First-principles data

orthorhombic Mg3VO4 [Cmmm, no. 65] | r²SCAN | theoretical density 4.13 g/cm3 | decomposition energy (negative if stable) 14 meV atom⁻¹ | cohesion energy 5.43 eV atom⁻¹
hexagonal Y10NiAl3 [P63/mmc, no. 194] | r²SCAN | volume 27.5 A^3/atom
monoclinic Ba4CaGe [P21/m, no. 11] | r²SCAN | E_f -0.36 eV atom⁻¹
triclinic Li4CoFeS4 [P1, no. 1] | r²SCAN | theoretical density 2.72 g/cm3 | decomposition energy (negative if stable) 89 meV atom⁻¹ | cohesion energy 3.79 eV atom⁻¹
monoclinic ScVAsSe2 [P2/m, no. 10] | r2SCAN+rVV10 (remark: the magnetic order is undecided) | largest atomic magnetic moment 2.12 μ_B | net magnetization 0.00 T | modulus of the electron spin polarization P(E_F) 0.00 % | magnetic energy difference ΔE = E_other − E_FM (lowest-energy other order) -73 meV per magnetic atom
orthorhombic Be2GeON2 [Cmc21, no. 36] | r²SCAN | E_f -1.45 eV atom⁻¹
triclinic K3Ti2NH3OF15 [P1, no. 1] | HSE06 | calculated band-gap energy 3.84 eV
monoclinic VOSe [C2/m, no. 12] | r2SCAN+rVV10 | theoretical density 5.13 g/cm3 | decomposition energy (negative if stable) 172 meV atom⁻¹ | cohesion energy 5.12 eV atom⁻¹ | DOS(E_F) 0.07 per eV per atom
monoclinic Ca2GaSnN3 [P21/m, no. 11] | HSE06 | calculated minimum direct energy gap 1.99 eV | theoretical density 4.81 g/cm3
WS2 [P-62c] | r2SCAN+rVV10 | E_f -0.90 eV atom⁻¹; vs lab value: WS2 (hexagonal, P63/mmc): formation enthalpy -259.4 kJ/mol (298 K)
triclinic In2Ge2Te5 [P1, no. 1] | r2SCAN+rVV10 | volume 32.0 A^3/atom
BaYCuO3 [Pnma] | r2SCAN+rVV10 | calculated minimum direct energy gap 3.21 eV
Sr3FeSbO7 [I4mm] | UppASD on a fit to orders in HSE06 | Néel temperature used in the spin-dynamics simulation 374 K | highest magnon frequency at 300 K 14.6 THz | linewidth of the highest-frequency magnons at 300 K 2.0 THz
hexagonal Cu3VS3 [P63/mmc, no. 194] | r2SCAN+rVV10 (remark: the magnetic order is undecided) | largest atomic magnetic moment 1.45 μ_B | net magnetization 0.00 T | modulus of the electron spin polarization P(E_F) 0.00 % | magnetic energy difference ΔE = E_other − E_FM (lowest-energy other order) 0.0 meV per magnetic atom
rhombohedral NiHf2GeTe5 [R3m, no. 160] | r2SCAN+rVV10 | theoretical density 7.34 g/cm3 | decomposition energy (negative if stable) 52 meV atom⁻¹ | cohesion energy 4.55 eV atom⁻¹ | DOS(E_F) 0.13 per eV per atom
tetragonal NbCrPt5 [P4/nmm, no. 129] | r²SCAN | total magnetic moment per atom 0.00 μB per atom
HfZr2N4 [Cmc21] | r²SCAN | theoretical density 8.16 g/cm3 | decomposition energy (negative if stable) 16 meV atom⁻¹ | cohesion energy 7.09 eV atom⁻¹
orthorhombic RbK2LiGe2Si2 [Pnma, no. 62] | HSE06 | calculated band-gap energy 1.85 eV
tetragonal Cr7Ge [P-4m2, no. 115] | r²SCAN | shear modulus of elasticity 99.6 GPa | Young's modulus E 215 GPa
hexagonal nickel metasilicate (NiSiO3) [P-62m, no. 189], treated as non-magnetic | r2SCAN+U+rVV10 | theoretical density 3.49 g/cm3
tetragonal MnFe8 [I4/mmm, no. 139] | r²SCAN | E_f 0.05 eV atom⁻¹
orthorhombic AlB3C3 [Pnma, no. 62] | r²SCAN | theoretical density 2.31 g/cm3 | decomposition energy (negative if stable) 112 meV atom⁻¹ | cohesion energy 6.45 eV atom⁻¹
monoclinic Sr2Mo2O5 [C2/c, no. 15] | r²SCAN | theoretical density 5.93 g/cm3 | decomposition energy (negative if stable) 75 meV atom⁻¹ | cohesion energy 5.69 eV atom⁻¹
Ti4MnInGaAl [Pmmm] | r²SCAN | bulk modulus B_0 104 GPa
ZrOSe [P4/nmm] | r2SCAN+rVV10 | volume 14.9 A^3/atom
monoclinic Zr4Sb2O11 [C2/c, no. 15] | HSE06 | calculated band-gap energy 2.88 eV
hexagonal Cu3FeSc2Rh2O9 [P-6m2, no. 187] | r2SCAN+U | theoretical density 5.60 g/cm3 | decomposition energy (negative if stable) 31 meV atom⁻¹
orthorhombic ZnThO3 [Pnma, no. 62] | r²SCAN | E_f -3.01 eV atom⁻¹
orthorhombic MgReN3 [Cmme, no. 67] | r²SCAN | shear modulus of elasticity 24 GPa | Young's modulus E 66 GPa
hexagonal CaZrO2 [P63/mmc, no. 194] | r²SCAN | E_f -2.97 eV atom⁻¹
orthorhombic CoAgAs [Pnma, no. 62] | r2SCAN+rVV10 | calculated band-gap energy 0.00 eV
NaCl-type zirconium monoarsenide, treated as non-magnetic | r2SCAN+rVV10 | volume 20.2 A^3/atom; vs lab value: ZrAs (P63/mmc): volume 20.16 Å³/atom (diffraction)